First-principles data

ordered GaSe0.5S0.5 in P-3m1, No. 164 by revPBE+D3(BJ) → calculated VBM–CBM gap 1.2 eV
K2CaC2O6 in R-3m, No. 166, biaxially strained by +3% in the (0001) plane by HSE06@PBE → calculated VBM–CBM gap 6.4 eV
β-Ge3N4 in P63/m, +2% uniaxial strain along [0001], other dimensions held by HSE06@PBE → calculated VBM–CBM gap 3.0 eV
Cs2AgYF6 in P4/mmm, No. 123, P4/mmm-ordered, unlike-pair fraction 33% by hybrid DFT (HSE06) → calculated VBM–CBM gap 2.6 eV
Ni4SiHf3 in Pm, No. 6 by DFT (PBE) → calculated VBM–CBM gap 0.0 eV
pyrite-type RuSe2 by hybrid DFT (HSE06) → calculated VBM–CBM gap 1.1 eV; vs experiment: band gap = 0.76 eV (single crystal, optical absorption)
ZrNbC2 in R-3m, No. 166 by LDA (VWN) → calculated VBM–CBM gap 0.0 eV
In2GaAlO6 in R3, No. 146, biaxially strained by +1.5% in the (10-10) plane by DFT (PBEsol) → calculated VBM–CBM gap 1.9 eV
B20 RuGe in P213, at 4 GPa by HSE06@PBE (remark: doubtful: the step to a band edge, which was taken from another method's bands, may not hold here) → calculated VBM–CBM gap 0.2 eV; vs experiment: RuGe (B20 cubic, P213) at ambient pressure: band gap = 0.15 eV (ceramic, electrical resistivity)
Sb3N5 in Cmcm, No. 63, +1.2% strain applied along the [001] axis by DFT (PBEsol) → calculated VBM–CBM gap 0.2 eV
Al8Se5S3 in P3m1 by HSE06@PBE → calculated VBM–CBM gap 1.9 eV
ordered W0.5Mo0.5S2, 2D sheet, under an in-plane biaxial strain of -1% by PBE0@PBE → calculated VBM–CBM gap 3.1 eV
Cs3BrI2 in I4/mmm, No. 139, biaxially strained by -2.25% in the (001) plane by B3LYP → calculated VBM–CBM gap 5.4 eV
WSeTe in P63mc, No. 186, -1% strain applied along the [11-20] axis by PBE+D3(BJ) → calculated VBM–CBM gap 0.7 eV
delta-RbPbI3 by DFT (PBE) → calculated VBM–CBM gap 2.4 eV
ZnO by HSE06@PBE → calculated VBM–CBM gap 2.4 eV; vs experiment: band gap = 3.2 eV (bulk)
K2Na2OI2 in I4/mmm, No. 139, +3.6% biaxial strain parallel to (001), zero out-of-plane strain by HSE06@PBE → calculated VBM–CBM gap 2.9 eV
ZrTa4C5 in R-3m, No. 166 by LDA (VWN) → calculated VBM–CBM gap 0.0 eV
SnHfO4 in Cmmm, on the lattice of SnGeO4 by HSE06@PBE → calculated VBM–CBM gap 5.2 eV
Ba2BiTaO6 in R-3, No. 148, +2.4% biaxial strain parallel to (10-10), zero out-of-plane strain by DFT (r2SCAN) (remark: doubtful: the cells may differ in a second way, such as a distortion that only some of them made, so their differences needn't come from the stated change) → calculated VBM–CBM gap 2.9 eV; vs experiment: Ba2BiTaO6 (R-3): band gap = 3.2 eV (film, 40 nm, optical absorption)
SnGeSi2O8 in Imm2, No. 44, biaxially strained by +2% in the (010) plane by DFT (PBEsol) → calculated VBM–CBM gap 2.0 eV
GeBi3SbTe7 in P3m1, No. 156 by BLYP → calculated VBM–CBM gap 0.4 eV
BiCrO3 in R32, No. 155, -2% strain applied along the [0001] axis by PBE0 → calculated VBM–CBM gap 2.9 eV; vs experiment: unstrained BiCrO3 (monoclinic distorted perovskite, C2/c): band gap = 1.4 eV (powder, soft X-ray emission and absorption)
BeZnSTe in Cm, No. 8, biaxially strained by +0.8% in the (001) plane by DFT (PBEsol) → calculated VBM–CBM gap 1.7 eV
ZrNb2N3 in P-3m1, No. 164 by DFT (r2SCAN) → calculated VBM–CBM gap 0.0 eV
MnFeNi2 in Pmmm, No. 47, biaxially strained by -2.4% in the (001) plane by DFT (PBEsol) → calculated VBM–CBM gap 0.0 eV
Cd3Mg4O7 in Imm2 by WC → calculated VBM–CBM gap 1.1 eV
Zn7SeSTe5 in Cm, No. 8 by DFT (r2SCAN) → calculated VBM–CBM gap 1.5 eV
wurtzite GaAs, +1.2% strain applied along the [11-20] axis by hybrid DFT (HSE06) → calculated VBM–CBM gap 0.9 eV; vs experiment: unstrained GaAs (F-43m): band gap = 1.4 eV (300 K)
ordered Ni2Ge0.25Si0.75 in Imm2, No. 44 by DFT (PBEsol) → calculated VBM–CBM gap 0.0 eV
beta-tridymite SiO2 in P63/mmc by HSE06@PBE → calculated VBM–CBM gap 7.2 eV; vs experiment: SiO2 (quartz, P3121): band gap = 9.0 eV (approximate)
Sr2ZrHfO6 in P4mm, No. 99 by DFT (PBEsol) → calculated VBM–CBM gap 3.4 eV